Calculated properties

Task: estimate the LDA result for tetragonal hafnium dioxide(100) (3.5 Å slab).
Answer: valence band maximum below the vacuum level 6.34 eV

Q: What does PW91 give for the (10-10) surface of wurtzite CdTe [P63mc] (4.0 Å film)?
A: The valence band maximum below the vacuum level is 5.39 eV.
Experimentally, CdTe (phase not stated) has an ionisation energy of 5.78 eV (photothreshold).

Q: What does PBE+D3(BJ) give for a nanosheet of monoclinic MoSeTe [C2/m] (2-layer slab)?
A: The valence band maximum below the vacuum level is 4.86 eV.

Q: What does optB88-vdW give for a nanosheet of rhombohedral SnBiSbTe4 [R3m] (2-layer slab) (remark: doubtful)?
A: The valence band maximum below the vacuum level is 5.01 eV.

Q: What does PBEsol give for orthorhombic titania(001) [Pnma] (18.1 Å slab)?
A: The valence band maximum below the vacuum level is 6.65 eV.
Experiment gives TiO2 (P42/mnm) an ionisation energy of 7.36 eV (single crystal, (001) face, photoelectron spectroscopy).

Q: What does PBEsol give for trigonal MgZnO2(11-20) [P3m1] (4.9 Å slab)?
A: The valence band maximum below the vacuum level is 5.71 eV.

Task: estimate the PBE result for orthorhombic TiSnO4(010) [Cmmm] (10.1 Å slab).
Answer: valence band maximum below the vacuum level 7.12 eV

Q: What does PBEsol give for trigonal InBPSb(11-20) [P3m1] (3.9 Å slab)?
A: The valence band maximum below the vacuum level is 5.18 eV.

Q: What does LDA give for a (11-20) thin film of BAlN2 (thickness ≈ 9 Å, indices referred to the ordered cell, Sb substituted for the outermost Al)?
A: The valence band maximum below the vacuum level is 5.15 eV.

Task: estimate the revPBE result for a nanosheet of Sn3S5Se (remark: doubtful).
Answer: valence band maximum below the vacuum level 6.55 eV

Task: estimate the PBEsol result for the (100) surface of LiBiSeTe [Pmn21] (8.9 Å film).
Answer: valence band maximum below the vacuum level 4.88 eV

Task: estimate the r2SCAN+D4 result for the (11-20) surface of Hg3Zn2SeTe4 [R3m] (6.6 Å film).
Answer: valence band maximum below the vacuum level 5.29 eV

Task: estimate the SCAN result for zinc telluride(110) (6.4 Å slab).
Answer: valence band maximum below the vacuum level 5.35 eV
Experimentally, it has an ionisation energy of 5.76 eV ((110) face).

Q: What does PBEsol give for orthorhombic tantalum(V) oxide(100) [Cmmm] (5.8 Å slab)?
A: The valence band maximum below the vacuum level is 6.12 eV.

Q: What does LDA give for tetragonal SnGeTe2(110) [P4/mmm] (6.1 Å slab)?
A: The valence band maximum below the vacuum level is 4.15 eV.

Task: estimate the r2SCAN+D3(BJ) result for a nanosheet of β-gallium(II) telluride (4-layer slab).
Answer: valence band maximum below the vacuum level 4.81 eV
In experiments on GaTe (C2/m), the ionisation energy is 4.95 eV.

Task: estimate the r2SCAN result for monoclinic Ga3AlP2As2(010) [Cm] (9.8 Å slab).
Answer: valence band maximum below the vacuum level 5.45 eV

Q: What does LDA give for a nanosheet of GeSb2Se4 (remark: doubtful)?
A: The valence band maximum below the vacuum level is 4.96 eV.

Q: What does LDA give for the (010) surface of BaSrF2I2 [P21/m] (9.1 Å film)?
A: The valence band maximum below the vacuum level is 6.14 eV.

Task: estimate the HSE06@PBE result for tetragonal NbNO(110) [I4_1md] (5.6 Å slab).
Answer: valence band maximum below the vacuum level 7.16 eV

Q: What does vdW-DF-C09 give for a nanosheet of trigonal InGaSe2 [P3m1] (1-layer) (remark: doubtful)?
A: The valence band maximum below the vacuum level is 5.91 eV.

Q: What does HSE06@PBE give for a nanosheet of Bi3SbS6 (remark: doubtful)?
A: The valence band maximum below the vacuum level is 5.90 eV.

Q: What does LDA give for beta-trisilicon tetranitride(0001) (7.3 Å slab)?
A: The valence band maximum below the vacuum level is 6.00 eV.

Q: What does LDA give for tetragonal SnSi5(100) [I-4m2] (hydrogen-terminated film, 4.0 Å thick)?
A: The valence band maximum below the vacuum level is 4.81 eV.

Task: estimate the r2SCAN+rVV10 result for a sheet of GeSb2SeTe3 [R3m] (1 layer) (remark: doubtful).
Answer: valence band maximum below the vacuum level 5.36 eV

Task: estimate the PBE result for the (11-20) surface of hexagonal-diamond Ge [P63/mmc] (8.1 Å film, hydrogen-capped).
Answer: valence band maximum below the vacuum level 4.67 eV

Q: What does HSE06 give for a nanosheet of tetradymite-type Sb2SeTe2 (2-layer slab)?
A: The valence band maximum below the vacuum level is 4.92 eV.

Q: What does HSE06@PBE give for a (100) film of ZrO2 (about 7 Å thick)?
A: The valence band maximum below the vacuum level is 8.65 eV.

Task: estimate the HSE06@PBE result for the (100) surface of InGaN2 [Pmn21] (6.8 Å film).
Answer: valence band maximum below the vacuum level 6.29 eV

Q: What does r2SCAN+D3(BJ) give for a sheet of Bi2Te3 [R-3m] (3 layers)?
A: The valence band maximum below the vacuum level is 5.04 eV.
In the lab, Bi2Te3 (R-3m) shows an ionisation energy of 5.3 eV (photoemission threshold).

Q: What does PBEsol give for Ge substituting for B in a sheet of BAs (1 in 16) (remark: doubtful)?
A: The valence band maximum below the vacuum level is 4.97 eV.

Task: estimate the r2SCAN result for Li substituting for Co in a sheet of CoCl2 (14.3% Li).
Answer: valence band maximum below the vacuum level 6.98 eV